Calculated properties

compound  symmetry  functional  enthalpy of formation [eV/atom]  experimental value
Rb<sub>3</sub>Ti<sub>3</sub>O(PO<sub>4</sub>)<sub>3</sub>(P<sub>2</sub>O<sub>7</sub>)  Pca2<sub>1</sub>  HSE06+D3  -2.7  -
palladium ditelluride (PdTe<sub>2</sub>)  P-3m1  r²SCAN  -0.3  formation enthalpy = -0.2617 eV/atom (298.15 K, solution calorimetry)
Ca(OH)2  P-3m1  HSE06+D3  -2.0  formation enthalpy = -986.09 kJ/mol (portlandite, 298 K)
bismuth oxyselenide (Bi<sub>2</sub>O<sub>2</sub>Se)  I4/mmm  revTPSS  -1.1  formation enthalpy = -438 kJ/mol (give or take 0.035, at 298 K, from decomposition pressures)